SevenNet-l3i5 (machine-learned potential) run on KScAg4O4 (I-4m2), at 20 GPa finished: volume = 13.4 Å³ per atom
PET-OMat-S+D3(BJ) (machine-learned potential) run on WMoS4 (R3m), +2% biaxial strain in the (0001) plane finished: volume = 18.1 Å³ per atom
PBE run on LaNi3Ga2 (P-62m) finished: lattice constant a = 8.969 Å, lattice constant c = 4.151 Å
PBEsol0 run on CuAlCl2Br2 (Cm) finished: computed smallest direct gap = 3.880 eV; vs measured: CuAlCl2Br2 (alloy, P-42c): optical gap 4.39 eV (diffuse reflectance onset)
PBE run on TiSO5 (Pnma), under biaxial strain of +1.6% in the (001) plane (remark: doubtful) finished: hole mass (harmonic mean over directions) = 1.740 m_e
PBE run on TiNbRu2 (P4/mmm), under uniaxial strain of -2.25% in the [110] direction finished: volume = 15.1 Å³ per atom
PBE run on IrPt3Si4 (Pm), [001], [010] shear strain component = +4.5% finished: mean distance to the nearest neighbour = 2.416 Å, shortest distance from Pt to its first shell of neighbours = 2.414 Å, longest distance from Pt to its first shell of neighbours = 3.010 Å
r2SCAN run on ordered Sn0.5Ge0.5S (Pm) (remark: doubtful: it includes the strain energy of another functional's geometry) finished: formation energy = -0.34 eV per atom
r2SCAN run on Ag3Cu3Sn2 (P-6m2), under uniaxial strain of +2.4% in the [1-100] direction finished: density of states within about 0.2 eV of the Fermi level = 0.252 states/eV per atom, energy relative to the unstrained cell = 2.448 meV/atom, uniaxial stress, positive in tension = 1.865 GPa
r2SCAN run on ordered Mg0.4Zn0.6O (Imm2), under biaxial strain of +1% in the (001) plane finished: volume = 11.9 Å³ per atom
PBEsol run on W3Ti2Si4 (C2/m), at the lattice parameters of W3Zr2Si4 finished: density of states within about 0.2 eV of the Fermi level = 0.599 states/eV per atom
r2SCAN run on Na3AlP2 (C2/c) finished: computed band gap = 1.89 eV
r²SCAN+D3(BJ) run on TaWS2Te2 (Cm), +3% uniaxial strain along [010] finished: lattice constant a = 12.98 Å, lattice constant b = 3.536 Å, lattice constant c = 5.919 Å, density = 8.450 g/cm³, mean distance to the nearest neighbour = 2.533 Å, shortest distance from W to its first shell of neighbours = 2.415 Å
r²SCAN+rVV10 run on V3AlC2 (P63/mmc), at the lattice parameters of Mo3AlC2 finished: density of states within about 0.4 eV of the Fermi level = 0.649 states/eV per atom
PBE run on Mo6IrAu (Pm-3) (remark: without LO-TO splitting) finished: highest zone-center phonon = 241 cm⁻¹
PBE run on LiBiSe3 (R-3c) finished: density of states within about 0.2 eV of the Fermi level = 0.619 states/eV per atom
Stillinger-Weber (force field) run on Cd8SSeTe6 (Pmm2), -0.5% biaxial strain in the (100) plane finished: volume = 31.7 Å³ per atom
GFN1-xTB (tight binding) run on ordered Ga0.8Al0.2As (Cm) finished: shear modulus (Hill average) = 28.90 GPa, Young's modulus (Hill average) = 73.94 GPa
r²SCAN+D3(BJ) run on beta-GaSe, under biaxial strain of -2.25% in the (0001) plane (remark: without LO-TO splitting) finished: highest zone-center phonon = 328 cm⁻¹; vs measured: unstrained GaSe (hexagonal layered (beta), P63/mmc): highest zone-centre phonon 306.4 cm⁻¹ (single crystal, Raman scattering)
LDA run on Al2B4N3As3 (P3m1) finished: computed band gap = 0.00 eV
PBEsol run on ScVAs2 (R-3m), +0.8% biaxial strain in the (0001) plane finished: magnetic moment = 0.41 μB per atom
PBE run on příbramite (CuSbSe2) (Pnma), -1.2% biaxial strain in the (010) plane finished: volume = 24.2 Å³ per atom
PBEsol run on ordered Ge0.25Si0.75O2 (Pmmm), under biaxial strain of +0.8% in the (001) plane finished: longest distance from O to its first shell of neighbours = 1.889 Å, strain normal to the (001) plane = -0.232 %
PBE+D3(BJ) run on ordered Mg0.25Zn0.75O (Imm2) finished: computed band gap = 1.27 eV; vs measured: Mg0.25Zn0.75O (alloy, wurtzite, P63mc): band gap 3.8 eV (film, 300 K, optical absorption)
PBE run on TiSi (Cmmm) finished: volume = 14.6 Å³ per atom
LDA run on SiO2 (P6222) finished: electron effective mass = 0.72 electron masses; vs measured: SiO2 (amorphous): electron mass 0.5 m_e (film, tunnelling effective mass, thermally grown thin oxide, Fowler-Nordheim tunnelling)
GW (G0W0 from LDA) run on ZrPtS4 (P2/m), [010], [001] shear strain component = +4.5% finished: computed band gap = 1.12 eV
PET-MAD-S 1.6 (machine-learned potential) run on Na6SbBi (P-6m2), under uniaxial strain of +1% in the [1-100] direction (remark: without LO-TO splitting) finished: highest zone-center phonon = 199 cm⁻¹
HSE06 run on ordered Sc0.5Al0.5N (P4/mmm) finished: computed band gap = 1.82 eV
PBE run on orthorhombic NaTaO3 (Pnma), +2% strain along [001], no Poisson relaxation finished: lowest optical phonon at the zone centre (negative if imaginary) = -70.77 cm⁻¹, mean electronic relative permittivity = 5.298, long-wavelength refractive index (mean over directions) = 2.302
PBE run on LiFePO4 (R-3), (0001)-plane biaxial strain: +4.5%, cell clamped out of plane (remark: not the ground state) finished: magnetic moment = 0.00 μB per atom; vs measured: unstrained LiFePO4 (orthorhombic olivine, Pnma): saturation moment per atom 0.6286 μB (single crystal, in a saturating field, 5 K, pulsed-field magnetization)
PET-MAD-S 1.6 (machine-learned potential) run on dolomite-type MgCdC2O6 (R-3), (0001)-plane biaxial strain: -1.5%, cell clamped out of plane finished: energy relative to the unstrained cell = 4.711 meV/atom, mean in-plane stress, positive in tension = -5.083 GPa